Simulation summary

Crystal  Space group  Case  Method  Remark  Volume [Å³/atom]  experimental value
double perovskite Cs₂NaSmCl₆  -  at 8 GPa  MACE-MPA-0 (machine-learned potential)  -  26.4  -
monoclinic Au2 Ir1 La4 Rh3  Cm  +0.75% uniaxial strain along [100]  SevenNet-0 (machine-learned potential)  -  24.0  -
monoclinic ordered Hf₀.₂₅Ti₀.₇₅Si₀.₅Ge₀.₅  Pm  +0.5% uniaxial strain along [001]  r²SCAN  -  16.0  -
triclinic C₉H₈BrNS  P1̄  at 0.5 GPa  rVV10  doubtful: the cells may differ in a second way, such as a distortion that only some of them made, so their differences needn't come from the stated change  10.3  -
tetragonal Ba2 Hf1 Se4  I4/mmm  -  GGA-PBEsol  -  30.1  -
ZrIrCo  Imma  -0.5% biaxial strain in the (010) plane  r²SCAN  -  15.0  -
cubic perovskite CaZrO₃  -  -  AFQMC  -  13.8  volume 12.99 Å³/atom (diffraction)
tetragonal Co1 Ni2 Pt1  P4/mmm  -  EAM (force field)  -  11.6  -
TiIr  P4/mmm  -  TPSS  -  14.8  volume 14.74 Å³/atom (diffraction)
orthorhombic Co3 Ni2 Pd1  Amm2  -  PET-OMat-S (machine-learned potential)  -  11.7  -
tetragonal Fe9 Pd1 Pt2  P4/mmm  -1% uniaxial strain along [001]  GGA-PBEsol  -  12.4  -
trigonal K2 N2 Ti1  P3̄m1  +1.2% biaxial strain in the (0001) plane  GGA-PBEsol  -  18.3  -
orthorhombic Nb1 O5 Ta1  Pmc2₁  -  GGA-PBEsol  -  17.3  -
hexagonal Ga1 Ni1 Sc1  P6̄2m  +3% uniaxial strain along [1-100]  r²SCAN  -  15.6  -
MnRh2Pb4  P4/mmm  -  HSE06  not the ground state  21.8  -
tetragonal Ni1 Pd1 Pt5 Si2  I4̄m2  +1% biaxial strain in the (001) plane  PET-MAD-S 1.6 (machine-learned potential)  -  16.0  -
cubic Ag3 Pt1  Pm3̄m  at 8 GPa  GGA-PBEsol  -  15.4  -
monoclinic Ni1 Te4 Ti2  C2/m  -  r2SCAN+rVV10  -  22.6  -
cubic Ag3 Hf1 Na1 S4  P4̄3m  -  r²SCAN  -  25.2  -
rhombohedral Fe17 Y2  R3̄m  -  MACE-MPA-0 (machine-learned potential)  -  13.7  -
tetragonal Ir5 Ru4  I4/mmm  -  HSE06  -  13.6  -
rhombohedral ordered In₀.₆₂₅Ga₀.₃₇₅As₀.₆₂₅Sb₀.₃₇₅  R3m  +2.4% biaxial strain in the (0001) plane  CHGNet 0.3.0+D3(BJ) (machine-learned potential)  doubtful: it relaxed to a cell whose proportions differ from the given one's by over 8%  28.3  -
PdNi3GeSi3  R3  -  PET-OMat-S (machine-learned potential)  -  12.7  -
tetragonal Pb3 Pd1 Sr1  I4mm  -  HSE06  -  29.2  -